According to DFT (PBEsol), Ni2PAs (C2/m, monoclinic) (at 8 gigapascals) has a theoretical bandgap of 0.00 eV.

According to SCAN, BaYAgCuO5 (P4mm, tetragonal) (biaxially strained by +1% in the (001) plane, cell otherwise fixed) has a spin polarization P close to the Fermi level of -22.69 % and a largest atomic spin magnetic moment of 0.344 μ_B.

At the DFT-LDA level, Sn3Ge2Si (P3m1, trigonal) shows an average volume per atom of 26.8 Å³/atom.

According to HSE06@PBE, In2PAs (P3m1, trigonal) (ordered P3m1 structure with 25% unlike-atom pairs) has a theoretical bandgap of 0.73 eV.

At the r2SCAN meta-GGA level, cesium thallium trichloride (CsTlCl3) (Fm-3m, cubic) (under uniaxial strain of -1% in the [111] direction) (remark: doubtful) shows an electron effective mass m* of 0.31 m_e.

According to HSE06@PBE, Al2AsPO8 (P222) has a theoretical bandgap of 5.37 eV.

According to r²SCAN+rVV10, Ni5Se8 (C2/m, monoclinic) (remark: doubtful: it includes the strain energy of another functional's geometry) has a formation energy of -0.33 eV/atom.

According to r2SCAN meta-GGA, WMoO6 (P21, monoclinic) (under uniaxial strain of +1.5% in the [100] direction) has a σ (uniaxial, tension positive) of 1.301 GPa.

According to DFT (PBEsol), MgCaZnO3 (P3m1, trigonal) (remark: without LO-TO splitting) has a highest Γ-point phonon frequency of 587 1/cm.

At the DFT (PBEsol) level, WMoPt2 (Pm, monoclinic) shows a density of states within about 0.2 eV of the Fermi energy of 0.742 states/eV per atom.

As measured, CoAl (Pm-3m) has a = 2.86 Å (CsCl type) and a density of 6.04 g/cm³ (cubic, theoretical density). According to r2SCAN meta-GGA, B2 cobalt aluminide has a unit-cell parameter a of 2.821 Å, a D_calc of 6.354 g/cm³, an average nearest-neighbor distance of 2.443 Å, a shortest Co–neighbor distance in the first coordination shell of 2.443 Å and a distance from cobalt to the furthest atom in its first coordination sphere of 2.443 Å.

At the RPBE+SOC level, lanthanum yttrium oxide (LaYO3) (P-3m1, trigonal) ((0001)-plane biaxial strain: +3.6%) shows an average volume per atom of 16.0 Å³/atom.

Experimentally, unstrained BN (F-43m) has a volume of 5.91 Å³/atom (diffraction). At the r2SCAN meta-GGA level, BN (F-43m) (-0.8% biaxial strain in the (001) plane) shows an average volume per atom of 5.8 Å³/atom.

At the rigid-ion Morse (force field) level, Mg2ZnO3 (P-3m1, trigonal) (under uniaxial strain of -3.6% in the [0001] direction) shows an average volume per atom of 9.2 Å³/atom.

In experiments on unstrained Ta2O5 (phase not stated), the band gap is 4.2 eV (300 K). At the DFT (PBEsol) level, tantalum pentoxide (Ta2O5) (Pbam, orthorhombic) (biaxially strained by -3% in the (001) plane, cell otherwise fixed) shows a theoretical bandgap of 2.92 eV.

At the EAM (force field) level, PdAu (R-3m, rhombohedral) shows an average volume per atom of 15.8 Å³/atom.

At the DFT (PBE) level, ReNiP (Pnma, orthorhombic) (in the unit cell of MnNiP) shows a theoretical bandgap of 0.00 eV.

At the DFT (PBEsol) level, LiPSe2 (Cc, monoclinic) shows an average volume per atom of 20.1 Å³/atom.

At the DFT (PBEsol) level, MgZn3O4 (P3m1, trigonal) (at 6 gigapascals) shows an electron effective mass m* of 0.22 m_e.

At the r2SCAN meta-GGA level, olivine magnesium orthosilicate (under uniaxial strain of -0.75% in the [100] direction) shows a harmonic mean of the directional hole effective masses of 2.111 m_e, a strain energy of 0.380 meV per atom and a σ (uniaxial, tension positive) of -1.373 GPa.

At the DFT (PBE) level, a 2D slab of Sn2TiS6 shows a theoretical smallest valence-to-conduction band gap at the same k-point of 0.621 eV.

At the DFT (PBEsol) level, GeSi5C5Sn (R3) (-1% biaxial strain in the (0001) plane) (remark: doubtful) shows an electron effective mass m* of 0.33 m_e.

At the GFN1-xTB (tight binding) level, Ge3C5 (P-43m, cubic) shows a bulk modulus of 215 GPa.

At the DFT-LDA level, MgZnO2 (P-4m2, tetragonal) ((001)-plane biaxial strain: -1%) shows a static k value of 7.0.